Calculated properties

crystal	symmetry	system	functional	computed E$_{gap}$ [eV]	measured
Rh3Ni	Pmmm	(110) surface, 4.3 Å film	DFT-HSE06	0.00	-
Cs$_6$AlSb$_3$	#11	(010) facet, slab thickness = 6.4 Å	DFT-PBEsol	0.31	-
MgLaYAl	#216	(110) facet, slab thickness = 5.3 Å	DFT-PBEsol	0.00	-
Cd$_3$S$_2$Se	#186	-	HSE12s	1.86	-
Au$_4$Ag$_4$Sn	#139	-	r²SCAN+SOC	0.00	-
InAlO$_3$	#161	(11$\bar{2}$0) facet, slab thickness = 10.3 Å	DFT-HSE06	3.47	-
Pb$_3$Sn$_2$SSe$_4$	#139	(100) facet, slab thickness = 6.4 Å	r²SCAN+rVV10	0.00	-
MgZnSi2O6	C2/c	(001) surface, 7.4 Å film	HISS	5.25	-
Sc$_5$BiTe$_4$	#71	-	DFT-r2SCAN	0.00	-
ScLiHfSe$_4$	#74	-	r²SCAN0	2.51	-
La$_2$Cu$_2$Ga	#71	(100) facet, slab thickness = 6.4 Å	DFT-HSE06	0.00	-
La6Sb2AsBr6	P-31m	-	r²SCAN+D3(BJ)	0.00	-
MgYCu$_2$	#225	-	r²SCAN+D3(BJ)+SOC	0.00	-
CrTi$_2$Te$_4$	#12	-	DFT (LDA)	0.00	-
hexagonal lanthanum oxide	#164	(10$\bar{1}$1) facet, slab thickness = 11.8 Å	HISS+SOC	2.22	bulk La2O3 (P-3m1): band gap = 5.4 eV (single crystal, optical absorption edge)
Ni$_7$PdSe$_8$	#164	-	DFT-PBEsol	0.00	-
Ca$_4$Pd$_2$N	#139	(100) facet, slab thickness = 7.0 Å	HSE03	0.00	-
Co$_3$PtNi$_2$	#12	-	DFT-HSE06	0.00	-
YInGaN$_3$	-	(100)-cut slab, about 11 Å thick, orientation given in the ordered crystal's axes, with phosphorus in place of the outermost nitrogen	HISS	0.75	-
SrCuIn$_3$	#107	(100) facet, slab thickness = 9.0 Å	DFT-HSE06	0.00	-
Sr$_3$PbGe$_2$Se$_8$	#5	-	DFT-HSE06	2.43	-
MnIr5	Cmmm	-	PBEsol+DMFT	0.00	-
Ir$_3$Se$_2$Te$_4$	#12	(100) facet, slab thickness = 9.7 Å	N12	0.00	-
PdCuZnAl	-	(110) film, about 11 Å thick, with Ga for the outermost Al	HSEsol	0.00	-
MgLaCu$_2$Ga$_2$	#164	(11$\bar{2}$0) facet, slab thickness = 8.5 Å	DFT-HSE06	0.00	-
ZnSnF6	R-3	(10-10) surface, 6.0 Å film	BEEF-vdW	2.58	-
HgSnBi$_2$	-	(11$\bar{2}$0)-cut slab, t$_{film}$ ≈ 9 Å, surface ∥ parent {110}_cubic, outermost Hg → Mg	HISS	0.00	-
SrTeF$_6$	#12	(010) facet, slab thickness = 9.5 Å	r²SCAN+D3(BJ)+SOC	3.49	-
Li2TiO3	C2/c	-	vdW-DF-cx	2.47	-
alpha-Zr$_2$N$_2$S	-	-	TPSS	0.64	Zr2N2S (P63/mmc): optical gap = 2.9 eV (film, nanostructure, 99 nm, ellipsometry)
fluorite calcium fluoride	-	(311) facet, slab thickness = 16.3 Å	DFT-PBEsol	5.94	bulk CaF2 (Fm-3m): band gap = 12.2 eV
RbBS$_2$	#167	(10$\bar{1}$0) facet, slab thickness = 7.6 Å	HISS+SOC	4.23	-